{"formula": "palladium indium fluoride PdInF6", "sg": "P-1, no. 2", "case": "uniaxial strain ε = +2.4% along [100]", "xc": "SevenNet-0 (machine-learned potential)", "mean atomic volume [A^3/atom]": 15}
{"formula": "strontium bismuth oxide SrBi2O6", "sg": "P-31m, no. 162", "case": "P = 7.5 GPa", "xc": "DFT-r2SCAN", "me* [m₀]": 0.39}
{"formula": "Mg2CaAsSb", "sg": "P3m1, no. 156", "xc": "DFT-PBEsol", "lattice parameter a [Å]": 4.491, "lattice parameter c [Å]": 7.262, "mass per unit volume [g cm⁻³]": 3.736, "average nearest-neighbour interatomic distance [Å]": 2.801}
{"formula": "ScHf2VC4", "sg": "P2/m", "xc": "DFT-PBEsol", "DOS within ~0.2 eV of EF [states/eV per atom]": 0.196}
{"formula": "TaRb3SeTe3", "sg": "R3m, no. 160", "case": "fixed K3TaSeTe3 cell", "xc": "revM11", "calculated lowest direct band-gap energy E_dir [eV]": 6.336}
{"formula": "zinc sulfide (ZnS)", "sg": "P6_3/mmc, no. 194", "xc": "DFT-r2SCAN", "calculated Eg [eV]": 1.9, "experiment": "ZnS (phase not stated): band gap 3.66 eV (300 K, direct)"}
{"formula": "scandium indium sulfide ScInS2", "sg": "P6_3/mmc, no. 194", "case": "under biaxial strain of +1% in the (10-10) plane, other dimensions fixed", "xc": "DFT-r2SCAN", "hole conductivity effective mass (directional harmonic mean) [m₀]": 0.311, "elastic strain energy [meV per atom]": 1.776, "mean in-plane stress σ∥ (positive = tensile) [GPa]": 1.236}
{"formula": "Fr8Pd4SbAs3", "sg": "Imm2", "xc": "EV93", "calculated Eg [eV]": 0.0}
{"formula": "W2NbSe2Te4", "sg": "P3m1, no. 156", "xc": "rVV10", "remark": "without LO-TO splitting", "ω_max(Γ) [cm⁻¹]": 269}
{"formula": "bismuth tin arsenide Bi2Sn3As6", "sg": "R3m, no. 160", "xc": "DFT-r2SCAN", "lattice parameter a [Å]": 4.131, "lattice parameter c [Å]": 56.84, "mass per unit volume [g cm⁻³]": 7.256, "average nearest-neighbour interatomic distance [Å]": 2.794}
{"formula": "Ga2TeSe", "sg": "P-3m1, no. 164", "case": "P-3m1 ordered phase, 0% dissimilar pairs", "xc": "SCAN+rVV10", "mean atomic volume [A^3/atom]": 28}
{"formula": "barium manganese molybdenum oxide Ba2MnMoO6", "sg": "P4/mmm, no. 123", "xc": "DFT-r2SCAN", "magnetization M [μB/atom]": 0.4}
{"formula": "AuNaCaGeS4", "sg": "C2, no. 5", "case": "under biaxial strain of -4.5% in the (010) plane", "xc": "DFT-PBEsol", "me* [m₀]": 0.51}
{"formula": "cesium gold mercury oxide CsAuHgO2", "sg": "Cmme, no. 67", "xc": "evGW@r2SCAN", "calculated lowest direct band-gap energy E_dir [eV]": 2.723}
{"formula": "NaScO2", "sg": "R-3m", "xc": "DFT-HSE06", "heat of formation [eV per atom]": -2.7}
{"formula": "tantalum iron boride TaFe2B", "sg": "Cmcm, no. 63", "xc": "DFT (LDA)", "remark": "doubtful: it includes the strain energy of another functional's geometry", "heat of formation [eV per atom]": -0.5}
{"formula": "Cu6SiGe", "sg": "Pmm2, no. 25", "xc": "DFT-PBEsol", "mean atomic volume [A^3/atom]": 12}
{"formula": "HfCoGe", "sg": "Pnma", "case": "+1% uniaxial strain along [010]", "xc": "DFT-r2SCAN", "DOS within ~0.4 eV of EF [states/eV per atom]": 0.664, "elastic strain energy [meV per atom]": 0.963, "tension-positive uniaxial stress [GPa]": 1.987}
{"formula": "Pb2SeS", "sg": "P4/mmm, no. 123", "case": "under biaxial strain of +1.5% in the (001) plane, other dimensions fixed", "xc": "TPSS", "calculated Eg [eV]": 0.4, "experiment": "unstrained PbS0.5Se0.5 (alloy, Fm-3m): band gap 0.33 eV (300 K)"}
{"formula": "CrPt7", "sg": "I4/mmm", "case": "-1.5% uniaxial strain along [001]", "xc": "N12", "DOS within ~0.2 eV of EF [states/eV per atom]": 1.410, "spin polarization near the Fermi level [%]": 34.43, "maximum site-projected spin moment [Bohr magnetons]": 2.418}
{"formula": "Cd4GeSiO8", "sg": "P2/m, no. 10", "case": "under biaxial strain of +2.4% in the (010) plane", "xc": "PBE0-1/3", "calculated lowest direct band-gap energy E_dir [eV]": 3.528}
{"formula": "VW2S3Se3", "sg": "Cm, no. 8", "case": "under biaxial strain of +1.5% in the (100) plane", "xc": "DFT (LDA)", "DOS within ~0.2 eV of EF [states/eV per atom]": 0.383}
{"formula": "rubidium yttrium bismuth hydride RbYBiH", "sg": "R3m, no. 160", "case": "fixed RbInBiH cell", "xc": "DFT-PBEsol", "remark": "doubtful", "hole conductivity effective mass (directional harmonic mean) [m₀]": 1.805}
{"formula": "calcium copper oxide CaCuO2", "sg": "Cmmm, no. 65", "case": "under biaxial strain of +3% in the (010) plane", "xc": "PBEsol+DMFT", "maximum long-time d-shell magnetic moment in the paramagnetic phase [Bohr magnetons]": 0.790, "maximum instantaneous local moment of a d shell [Bohr magnetons]": 0.919}
{"formula": "UCsO3Br", "sg": "P2_1/m, no. 11", "case": "uniaxial strain ε = +1% along [010]", "xc": "DFT-PBEsol", "remark": "without LO-TO splitting", "ω_max(Γ) [cm⁻¹]": 820}
{"formula": "epsilon-iron", "case": "uniaxially strained by +3% along [1-100], zero transverse strain", "xc": "EAM (force field)", "elastic strain energy [meV per atom]": 3.197, "tension-positive uniaxial stress [GPa]": 3.100}
{"formula": "cesium tin bismuth bromide CsSnBiBr6", "sg": "P312, no. 149", "xc": "DFT-r2SCAN", "second-order elastic constant C11 [GPa]": 17.01, "second-order elastic constant C12 [GPa]": 14.21, "second-order elastic constant C13 [GPa]": 8.05, "second-order elastic constant C33 [GPa]": 8.07, "second-order elastic constant C44 [GPa]": 4.79}
{"formula": "uranium bismuth oxide UBi2O6", "sg": "P-3m1, no. 164", "case": "under biaxial strain of +3% in the (0001) plane", "xc": "HISS", "calculated Eg [eV]": 3.3}
{"formula": "Cd3Mg2Se3Te2", "sg": "R3m, no. 160", "case": "under biaxial strain of -1.5% in the (10-10) plane", "xc": "PET-MAD-S 1.6+D3(BJ) (machine-learned potential)", "elastic strain energy [meV per atom]": 2.797, "mean in-plane stress σ∥ (positive = tensile) [GPa]": -0.994}
{"formula": "Ta-Pd-Ni compound TaPd2Ni", "sg": "I4/mmm, no. 139", "xc": "DFT-HSE06", "θD from elastic constants [K]": 378.2}
{"formula": "Cr3Si-type triniobium aluminide", "xc": "PBEsol+DMFT", "maximum long-time d-shell magnetic moment in the paramagnetic phase [Bohr magnetons]": 0.194, "maximum instantaneous local moment of a d shell [Bohr magnetons]": 1.744, "quasiparticle mass renormalization": 1.137}
{"formula": "sodium silver gold sulfide Na2AgAuS2", "sg": "P-6m2, no. 187", "xc": "PET-OMat-S (machine-learned potential)", "lowest optical phonon frequency at Γ (imaginary shown as negative) [cm⁻¹]": 34.38}